Calculated properties

compound & symmetry & case & theory & mean atomic volume [Å^3/atom] & experiment \\
\hline
cubic lead hafnate & Pm-3m & input space group Pmmm, No. 47 & DFT-LDA & 13.6 & PbHfO3 (Pbam): volume 14.12 Å³/atom (diffraction) \\
PtCu & Cmmm & - & PW91 & 14.2 & - \\